{"formula": "orthorhombic ordered InP₀.₅As₀.₅", "sg": "Pmn2₁, #31", "xc": "DFT (PBEsol)", "shear modulus (Hill average) [GPa]": 28.57, "Young's modulus (Hill average) [GPa]": 74.01, "Poisson's ratio (Hill average)": 0.295, "Vickers hardness (empirical estimate) [GPa]": 4.314, "longitudinal speed of sound in a polycrystal [km/s]": 4.344, "transverse speed of sound in a polycrystal [km/s]": 2.342}
{"formula": "SnSi5", "sg": "Imm2", "case": "at 1 GPa", "xc": "optB86b-vdW", "calculated band gap [eV]": 0.30}
{"formula": "rhombohedral NiCoLa₂O₆", "sg": "R3̄, #148", "xc": "PBE+U", "lattice constant a [Å]": 5.543, "lattice constant c [Å]": 13.16}
{"formula": "tetragonal CuCoLa₂Sb₄", "sg": "P4̄m2, #115", "case": "(001) biaxial strain, ε = +1.5%", "xc": "DFT (PBEsol)", "density of states within about 0.2 eV of the Fermi level [states/eV per atom]": 0.705, "spin polarisation near the Fermi level [%]": -27.40, "energy relative to the unstrained cell [meV/atom]": 4.529, "mean in-plane stress, positive in tension [GPa]": 2.035}
{"formula": "Pt2PdNiSi4", "sg": "Pm", "case": "+2% biaxial strain in the (100) plane, other dimensions held", "xc": "MACE-MPA-0 (machine-learned potential)", "energy relative to the unstrained cell [meV/atom]": 11.63, "mean in-plane stress, positive in tension [GPa]": 6.099}
{"formula": "ZrHfN2", "sg": "P4/mmm", "xc": "DFT (PBEsol)", "lattice constant a [Å]": 3.200, "lattice constant c [Å]": 4.530, "density [g/cm³]": 10.66, "mean distance to the nearest neighbour [Å]": 2.263}
{"formula": "monoclinic Sn₂NiCoPd₂Si₂", "sg": "Pm, #6", "xc": "DFT (PBEsol)", "formation energy [eV per atom]": -0.35}
{"formula": "orthorhombic VSn₁₁O₂₄", "sg": "Pmm2, #25", "xc": "HSE06 hybrid DFT", "net magnetic moment [μB per atom]": 0.02}
{"formula": "orthorhombic ordered W₀.₅Mo₁.₅IrPt", "sg": "Pmm2, #25", "xc": "AM05", "density of states within about 0.2 eV of the Fermi level [states/eV per atom]": 0.512}
{"formula": "hexagonal VCs₂Ge₃O₉", "sg": "P6₃/m, #176", "xc": "r2SCAN meta-GGA", "largest spin moment on one atom [μB]": 0.980}
{"formula": "trigonal GaTlSSe", "sg": "P3m1, #156", "xc": "MACE-MPA-0+D3(BJ) (machine-learned potential)", "elastic constant C44 [GPa]": 9.00}
{"formula": "tetragonal CdKSb", "sg": "P4/nmm, #129", "case": "[110] axis strained by +1.5%, remaining dimensions unchanged", "xc": "r2SCAN meta-GGA", "mean distance to the nearest neighbour [Å]": 3.183, "shortest distance from Sb to its first shell of neighbours [Å]": 2.984, "longest distance from Sb to its first shell of neighbours [Å]": 2.984}
{"formula": "trigonal HgCd₂S₃", "sg": "P3m1, #156", "xc": "DFT (PBE)", "lowest optical phonon at the zone centre (negative if imaginary) [cm⁻¹]": 27.49}
{"formula": "trigonal NbTi₂N₃", "sg": "P3̄m1, #164", "case": "(0001) biaxial strain, ε = -0.5%", "xc": "PET-OMat-S (machine-learned potential)", "volume [Å³ per atom]": 10.0}
{"formula": "cubic SnCs₂I₆", "sg": "Fm3̄m, #225", "case": "-2% [001] uniaxial strain", "xc": "PET-OMAD-S+D3(BJ) (machine-learned potential)", "volume [Å³ per atom]": 38.9, "lab value": "unstrained SnCs2I6 (Fm-3m): volume 43.67 Å³/atom (293 K, diffraction)"}
{"formula": "Al3P2As", "sg": "Imm2", "xc": "AM05", "hole mass (harmonic mean over directions) [m_e]": 0.310}
{"formula": "Co4InBi", "sg": "P-6m2", "case": "at 6 GPa", "xc": "PET-OMat-S (machine-learned potential)", "volume [Å³ per atom]": 14.0}
{"formula": "rhombohedral In₄BP₃Sb₂", "sg": "R3m, #160", "xc": "PET-MAD-S 1.6 (machine-learned potential)", "remark": "without LO-TO splitting", "highest zone-center phonon frequency [cm⁻¹]": 563}
{"formula": "orthorhombic Zn₃Mg₄O₇", "sg": "Imm2, #44", "case": "biaxially strained by +3% in the (010) plane, cell otherwise fixed", "xc": "DFT (PBE)", "mean distance to the nearest neighbour [Å]": 2.142, "shortest distance from O to its first shell of neighbours [Å]": 2.142, "longest distance from O to its first shell of neighbours [Å]": 2.250}
{"formula": "CdZrO3", "sg": "Pm-3m", "case": "on the lattice of CaZrO3", "xc": "r2SCAN meta-GGA", "mean distance to the nearest neighbour [Å]": 2.226, "mean distance from the Cd site to its 12 nearest neighbours [Å]": 2.908}
{"formula": "orthorhombic SnZrSr₂O₆", "sg": "Pmm2, #25", "xc": "SevenNet-l3i5 (machine-learned potential)", "bulk modulus [GPa]": 134}
{"formula": "rhombohedral ordered AlP₀.₅As₀.₅", "sg": "R3m, #160", "case": "(0001) biaxial strain, ε = -2%", "xc": "SevenNet-l3i5 (machine-learned potential)", "energy relative to the unstrained cell [meV/atom]": 9.314, "mean in-plane stress, positive in tension [GPa]": -3.494}
{"formula": "monoclinic ordered Ta₀.₅Nb₀.₅NiAl₂", "sg": "Cm, #8", "case": "(001) biaxial strain, ε = +2.25%", "xc": "PET-OMat-S (machine-learned potential)", "volume [Å³ per atom]": 15.0}
{"formula": "hexagonal GaN", "sg": "P6₃/mmc, #194", "case": "starting prototype: NiAs", "xc": "HSE06@PBE", "calculated band gap [eV]": 2.18, "lab value": "GaN (P63mc): band gap 3.39 eV (300 K)"}